Calculated properties

ceric oxide (CeO2) (space group No. 136) / GGA-PBEsol / volume 15.6 Å³/atom [experimental value: CeO2 (Fm-3m): volume 13.18 Å³/atom (298 K, diffraction)]
Au2Cu2In3Sn (space group Pmm2) / r2SCAN meta-GGA / formation energy -0.09 eV/atom
ordered Sc0.5Al0.5N (space group No. 166), [11-20] axis strained uniaxially by +2% / r2SCAN meta-GGA / hole mass (harmonic mean over directions) 0.484 m_e / energy relative to the unstrained cell 4.869 meV/atom / uniaxial stress, positive in tension 7.679 GPa
elemental sulfur (S) (space group No. 12) / HSEsol / calculated band gap 0.00 eV [experimental value: S (Fddd): band gap 2.5 eV]
MnPdPtRu (space group No. 47) / GGA-PBE (remark: not the ground state) / density 13.17 g/cm³ / mean distance to the nearest neighbour 2.719 Å / lattice constant a 3.838 Å / lattice constant b 3.851 Å / lattice constant c 3.903 Å / mean distance from the Ru site to its 12 nearest neighbours 2.732 Å
Li13Sn5 (space group P-3m1), at 3 GPa / GGA-PBEsol / density of states within about 0.4 eV of the Fermi level 0.176 states/eV per atom
Hf3O8Sn (space group No. 38) / BLYP / volume 12.0 Å³/atom
Sr2NbTiO6 (space group P4/mmm) / SevenNet-l3i5 (machine-learned potential) / volume 13.0 Å³/atom
magnesium monoxide (MgO), at 3 GPa / PBE0@PBE / calculated smallest direct gap 7.498 eV [experimental value: MgO (Fm-3m) at ambient pressure: band gap 7.8 eV]
K3Nb2O9Ta (space group No. 65), [010] axis strained uniaxially by -1% / PET-OMat-S+D3(BJ) (machine-learned potential) / energy relative to the unstrained cell 1.053 meV/atom / uniaxial stress, positive in tension -2.600 GPa
MoSe9W2 (space group No. 65) / PET-OMAD-S (machine-learned potential) / bulk modulus 61 GPa
Cu2Zn (space group I4/mmm) / GGA-PBE / density of states within about 0.2 eV of the Fermi level 0.302 states/eV per atom / mean Fermi velocity 10.24 10⁵ m/s
ordered In0.5Ga0.25Al0.25Sb0.25As0.75 (space group No. 25) / HSE06 hybrid DFT / calculated smallest direct gap 0.967 eV
orthorhombic germanium(II) sulfide, [001] axis strained uniaxially by -1% / rev-vdW-DF2 / longest distance from Ge to its first shell of neighbours 2.471 Å / mean transverse strain 0.276 %
CN3Ti4 (space group No. 123), [001] axis strained uniaxially by +1% / GGA-PBE / mean transverse strain -0.183 %
ordered Co2Hf0.5Zr0.5Si2 (space group No. 12), -1.6% biaxial strain parallel to (001) / PET-OMat-S (machine-learned potential) / volume 13.2 Å³/atom